DFT results

compound  symmetry  system  theory  remark  result  experiment
O3-type sodium cobalt oxide  -  uniaxial [1-100] strain of +3%  LDA  doubtful  hole conductivity effective mass (directional harmonic mean) 4.433 mₑ  -
titanium orthosilicate (TiSiO4)  P2, No. 3  shear strain of +3% between the [100] and [001] directions  WC  doubtful  hole conductivity effective mass (directional harmonic mean) 2.371 mₑ  -
cubic CsPbBr3  Pm-3m  +3% shear strain between [110] and [001]  GLLB-SC  -  hole conductivity effective mass (directional harmonic mean) 0.179 mₑ  unstrained CsPbBr3 (Pnma): hole mass 0.26 m_e (angle-resolved photoelectron spectroscopy)
Na2H6SeSO10  P1  -  r²SCAN  doubtful  hole conductivity effective mass (directional harmonic mean) 8.162 mₑ  -
Zn2SnGeO6  R3, No. 146  biaxially strained by -0.75% in the (0001) plane  PBE  -  hole conductivity effective mass (directional harmonic mean) 2.261 mₑ; total energy per atom referenced to zero strain 1.428 meV per atom; average in-plane normal stress (+ tensile, − compressive) -2.864 GPa  -
WMoSTe3  P3m1  -2.4% biaxial strain in the (0001) plane  rev-vdW-DF2  doubtful  hole conductivity effective mass (directional harmonic mean) 0.601 mₑ  -
KLiNb2O6  R3, No. 146  -  PBE  doubtful  hole conductivity effective mass (directional harmonic mean) 2.005 mₑ  -
SnGe3Se4  Pm, No. 6  -  PBE  -  hole conductivity effective mass (directional harmonic mean) 0.361 mₑ  -
Lu2Sc2InGa2N7  Imm2, No. 44  -  r²SCAN  -  hole conductivity effective mass (directional harmonic mean) 0.450 mₑ  -
Mg2TiGeO6  R3  -0.8% uniaxial strain along [0001]  SCAN  -  hole conductivity effective mass (directional harmonic mean) 1.639 mₑ  -
NaLiSb2F12  R-3m, No. 166  -  RPBE  doubtful  hole conductivity effective mass (directional harmonic mean) 4.956 mₑ  -
ZrSi3C4  P3m1, No. 156  -  PBEsol  -  hole conductivity effective mass (directional harmonic mean) 2.075 mₑ  -
cubic barium stannate  -  under uniaxial strain of -1.5% in the [001] direction, other dimensions fixed  PBE+SOC  doubtful  hole conductivity effective mass (directional harmonic mean) 0.972 mₑ  -
Cs2LiLuCl6  R-3m, No. 166  -  r²SCAN  -  hole conductivity effective mass (directional harmonic mean) 1.907 mₑ  -
InGaS3  Cm, No. 8  biaxially strained by +0.75% in the (010) plane  LDA  -  hole conductivity effective mass (directional harmonic mean) 0.922 mₑ; total energy per atom referenced to zero strain 0.856 meV per atom; average in-plane normal stress (+ tensile, − compressive) 0.998 GPa  -
WGePbO6  P2  on the lattice of ZrGePbO6  LAK  doubtful  hole conductivity effective mass (directional harmonic mean) 1.865 mₑ  -